DyMnB4 in #55
functional: GGA-PBE
lattice parameter a: 5.903 Å
lattice parameter b: 11.42 Å
unit-cell edge length c: 3.404 Å

HfZr2SiN4 in Pmm2
functional: r²SCAN
volumetric mass density: 8.372 g/cm³
mean distance to the closest neighbouring atom: 2.111 Å
lattice parameter a: 3.006 Å
lattice parameter b: 4.493 Å
unit-cell edge length c: 6.536 Å
mean Si-site bond distance (CN = 6): 2.062 Å

Cu3CrF6 in #139
functional: r²SCAN
largest atomic spin magnetic moment: 2.960 Bohr magnetons

PbPtSe4, sheet, on the lattice of SnPtSe4
functional: BLYP
ionization potential (IP): 5.0 eV

ZrSi2N4 in P21/m
functional: GGA-PBEsol
mean Zr-site bond distance (CN = 4): 2.054 Å

Ta2Si2CGe3 in #35, under 12 GPa pressure
functional: DFT-LDA
volume: 14 A^3/atom

thortveitite-type magnesium pyroarsenate, -3% (010) biaxial strain
functional: PET-OMat-S (machine-learned potential)
volume: 12 A^3/atom
measured: unstrained Mg2As2O7 (C2/m): volume = 11.77 Å³/atom (diffraction)

ordered PbZr0.5Ti0.5O3 in #99, +2.4% (001) biaxial strain
functional: r2SCAN+rVV10
calculated VBM–CBM gap: 2.1 eV

Ga2PbGeI2, two-dimensional crystal
functional: SevenNet-l3i5 (machine-learned potential)
formation energy: -0.2 eV per atom

ordered MoS1.75Se0.25 in #8, -0.8% (100) biaxial strain
functional: GFN1-xTB (tight binding)
remark: doubtful: it relaxed to a cell whose proportions differ from the given one's by over 8%
ΔE vs. the undeformed cell: 1.351 meV per atom
average in-plane stress (σxx + σyy)/2 (tensile > 0): -1.512 GPa

ordered Zr0.5Hf0.5O2 in #115
functional: HSE06@PBE
calculated VBM–CBM gap: 6.3 eV

BaAg2SnS4 in #23, +6.75% shear, axes [100] and [010]
functional: GGA-PBE
electron effective mass: 0.33 m0

Cs2CuAsBr6 in #123, under 1.5 GPa pressure
functional: GGA-PBEsol
lattice parameter a: 5.198 Å
unit-cell edge length c: 10.49 Å
volumetric mass density: 5.174 g/cm³
mean distance to the closest neighbouring atom: 2.800 Å
shortest As–neighbor distance in the first coordination shell: 2.599 Å
maximum distance from As to its first-shell neighbors: 2.627 Å

iron(II) sulfide in #119
functional: r²SCAN
remark: doubtful: it relaxed to a cell whose proportions differ from the given one's by over 8%
volume: 19 A^3/atom
measured: FeS (P-62c): volume = 15.09 Å³/atom (diffraction)

ordered W0.5Mo0.5S2, two-dimensional crystal, in-plane εxx = εyy = -1%
functional: GFN1-xTB (tight binding)
calculated VBM–CBM gap: 1.9 eV

4H-silicon carbide in #186, uniaxial strain ε = +2% along [0001]
functional: EDIP (force field)
ΔE vs. the undeformed cell: 5.197 meV per atom
longitudinal stress in uniaxial tension (+) or compression (−): 8.057 GPa

h-boron nitride in #194, -2.4% (0001) biaxial strain
functional: rev-vdW-DF2
volume: 8 A^3/atom
measured: unstrained BN (P63/mmc): volume = 9.04 Å³/atom (diffraction)

PbCdTe2 in #140
functional: GGA-PBE
calculated VBM–CBM gap: 0.2 eV

AgCu3Ni2Sn2 in Amm2, +1.5% biaxial strain in the (010) plane
functional: GGA-PBE
DOS within ~0.2 eV of EF: 0.466 states/eV per atom
ΔE vs. the undeformed cell: 3.128 meV per atom
average in-plane stress (σxx + σyy)/2 (tensile > 0): 2.342 GPa

Li2BiAsF12 in #2
functional: GGA-PBE
electron effective mass: 2.01 m0

W2O3S3 in #65
functional: CHGNet 0.3.0 (machine-learned potential)
B0: 103 GPa

Cs2LiFeF6 in #164
functional: GGA-PBE
remark: without LO-TO splitting
highest phonon wavenumber at q = 0 (without LO–TO splitting): 529 cm⁻¹

Mo2RuCuAl8 in Pmm2, +2% biaxial strain in the (001) plane
functional: r²SCAN
maximum distance from Ru to its first-shell neighbors: 2.837 Å
perpendicular strain ε⊥ along the (001) normal: -0.846 %

Na4FeO3 in #9, spins antiparallel between neighbouring (001) planes
functional: r²SCAN
magnetic moment: 0.0 μ_B/atom

Ga2AlPAs2 in #44, uniaxial strain ε = -1.2% along [001]
functional: GGA-PBE
calculated minimum direct band gap: 1.130 eV

Y3Si6N11 in #100, uniaxial strain ε = +2% along [001]
functional: MACE-MPA-0+D3(BJ) (machine-learned potential)
ΔE vs. the undeformed cell: 4.139 meV per atom
longitudinal stress in uniaxial tension (+) or compression (−): 5.592 GPa

Na3HF2 in #12, +1.6% strain along [100], no Poisson relaxation
functional: HSE06@PBE
calculated minimum direct band gap: 5.329 eV

Al2PAs in R3m
functional: PET-OMAD-S (machine-learned potential)
volume: 22 A^3/atom

CdZn2O3 in #156
functional: GGA-PBE
B0: 111 GPa

lanthanum titanium trioxide in #221, lattice fixed to that of LaCoO3
functional: GGA-PBE
mean distance to the closest neighbouring atom: 2.076 Å
mean Ti-site bond distance (CN = 6): 1.917 Å

Sn2GeTe3 in P-3m1, -1% biaxial strain in the (11-20) plane
functional: r²SCAN
average in-plane stress (σxx + σyy)/2 (tensile > 0): -1.062 GPa

In6P2NAs3 in #157
functional: GGA-PBE
lowest zone-centre optic mode frequency (negative when imaginary): 47.13 cm⁻¹